Computed values

r2SCAN+SOC run on Ti-Pd-Zn compound Ti4Pd4Zn in I4/mmm, no. 139 finished: electronic DOS in a window of about ±0.2 eV centered on the Fermi energy = 0.833 states/eV per atom
DFT-PBEsol run on francium rubidium silver arsenide (FrRb2Ag3As2) in R-3m, no. 166, silicon-for-arsenic substitution (Si(As)), 1 out of 8 finished: calculated largest gap near EF = 0.830 eV, calculated highest occupied to lowest unoccupied eigenvalue gap = 0.000 eV
optB86b-vdW run on calcium tin telluride (Ca2SnTe3) in P-3m1, no. 164, (10-10) surface, 11.6 Å slab (remark: doubtful: it includes the strain energy of another functional's geometry) finished: surface formation energy = 0.81 J/m²
DFT-PBEsol run on V-Cr-Co compound V2CrCo in P4/mmm, no. 123, iron-for-cobalt substitution (Fe(Co)), 1 out of 8 finished: substitution energy = -0.21 eV
r2SCAN+rVV10 run on vanadium germanide (VGe2) in P6222, no. 180 finished: atomic volume = 14.3 Å³ per atom
DFT (r2SCAN) run on tantalum molybdenum boride (TaMoB) in Cmcm, no. 63 finished: electronic DOS in a window of about ±0.2 eV centered on the Fermi energy = 0.326 states/eV per atom
DFT (r2SCAN) run on Co-Pd-Ni compound CoPdNi3 in Cm, no. 8 finished: minimum interatomic distance = 2.430 Å
mBJ run on S5SeZn6 in P31m, no. 157, neutral vacant zinc site (Va(Zn)) (site 3 of 3), supercell of 36 atoms finished: calculated largest gap near EF = 3.649 eV, calculated highest occupied to lowest unoccupied eigenvalue gap = 0.000 eV
HSE06+D3(BJ) run on AgBrCl in Cm, sheet, 2 layers finished: electronic DOS in a window of about ±0.2 eV centered on the Fermi energy = 0.592 states/eV per atom
DFT-PBEsol run on Hf-W-Cr compound HfWCr4 in F-43m, no. 216, neutral vacant tungsten site (Va(W)), supercell of 24 atoms finished: electronic DOS in a window of about ±0.4 eV centered on the Fermi energy = 0.923 states/eV per atom
DFT (r2SCAN) run on half-Heusler AsCdNa, (1 1 0) surface, 13.8 Å slab finished: ionization potential = 3.73 eV
DFT-PBEsol run on hafnium zirconium nitride (HfZr2N3) in P-6m2, no. 187, neutral vacant zirconium site (Va(Zr)) (site 2 of 3), supercell of 48 atoms finished: electronic DOS in a window of about ±0.4 eV centered on the Fermi energy = 0.256 states/eV per atom
PET-OMat-S (machine-learned potential) run on strontium cobalt nitride (SrCoN2) in Cmce, no. 64 finished: Hill shear modulus = 25.09 GPa, E_VRH = 68.66 GPa, largest normal-mode wavenumber at the simulation cell's Brillouin-zone center = 803.4 1/cm, isotropic Poisson ratio (VRH) = 0.368, longitudinal wave velocity of the polycrystalline aggregate = 4.846 km/s, shear sound speed (polycrystalline) = 2.211 km/s
r2SCAN+rVV10 run on PtRh4Ni3 in Pmm2 finished: electronic DOS in a window of about ±0.4 eV centered on the Fermi energy = 1.188 states/eV per atom, electron spin polarization in an energy window around EF = -22.43 %, largest local magnetic moment (spin contribution) = 0.975 μB
DFT (r2SCAN) run on HgSe in Pmn21, (100) surface, 9.8 Å film finished: conduction band minimum below the vacuum level = 5.00 eV
DFT-PBEsol run on ordered In0.4Al0.6Sb in Cm, no. 8, tin-for-indium substitution (Sn(In)), 1 out of 6 finished: substitution energy = 0.82 eV
PBE0 run on AgInS2 in C2/m finished: atomic volume = 24.2 Å³ per atom [lab value: AgInS2 (R-3m): volume = 19.76 Å³/atom (diffraction)]
DFT-PBEsol run on TiRu5Al4 in P4/mmm finished: calculated bandgap = 0.00 eV
DFT (r2SCAN) run on Zr2VCoCu2 in C2/m finished: compression modulus = 156 GPa
hybrid DFT (HSE06) run on Ti-Rh-Zn compound TiRhZn in P-3m1, no. 164, niobium-for-titanium substitution (Nb(Ti)), 1 out of 12 finished: substitution energy = 1.04 eV
SevenNet-0 (machine-learned potential) run on Y2ZrPd9 in P4/mmm, Pt substituting for Pd (site 4 of 4), 1 in 18 finished: substitution energy = -0.31 eV
hybrid DFT (HSE06) run on ordered BaMg0.25Cd0.75 in Im-3m, no. 229 finished: ΔHf = -0.25 eV/atom
DFT (r2SCAN) run on Bi3Sb3Te8 in C2/m finished: atomic volume = 34.8 Å³ per atom
DFT-PBEsol run on Au2Bi2Ge in P-1, no. 2, (1 0 0) surface, 7.9 Å slab finished: mean nearest-neighbor separation = 2.717 Å, film thickness (nucleus to nucleus) = 6.374 Å, minimum interatomic distance = 2.567 Å
r2SCAN+rVV10 run on Pb2HgS2I2 in C2/m, neutral Pb vacancy, 35-atom cell finished: average outward relaxation of the first-neighbor shell around the defect = -0.139 Å, largest displacement of a host atom = 0.232 Å
r2SCAN+rVV10 run on Ta-Cr-Mn compound Ta6Cr5Mn in Immm, no. 71, (0 0 1) surface, 6.5 Å slab finished: E_vac − EF = 4.75 eV
hybrid DFT (HSE06) run on HfNbRh6 in P-6m2, Ru substituting for Rh (site 2 of 2), 1 in 18 finished: electronic DOS in a window of about ±0.4 eV centered on the Fermi energy = 0.606 states/eV per atom
r2SCAN+SOC run on Ti-Sn compound Ti3Sn in Pm-3m, no. 221, silicon-for-titanium substitution (Si(Ti)), 1 out of 24 finished: substitution energy = -0.24 eV
r2SCAN+D3(BJ) run on InSb3STe5 in Cm, sheet, 1 layer finished: cleavage energy = 0.32 J/m²
vdW-DF-cx run on Ta5Nb4Pt in P4/mmm, (110) surface, 9.3 Å film (remark: doubtful: it includes the strain energy of another functional's geometry) finished: surface formation energy = 2.72 J/m²
SG4 run on monoclinic Ga2S3 in Cc finished: calculated largest gap near EF = 1.874 eV, calculated highest occupied to lowest unoccupied eigenvalue gap = 1.874 eV [lab value: band gap = 3.2 eV]
HISS run on W-Mn compound W4Mn in I4/m, no. 87, (1 0 0) surface, 10.3 Å slab finished: calculated bandgap = 0.00 eV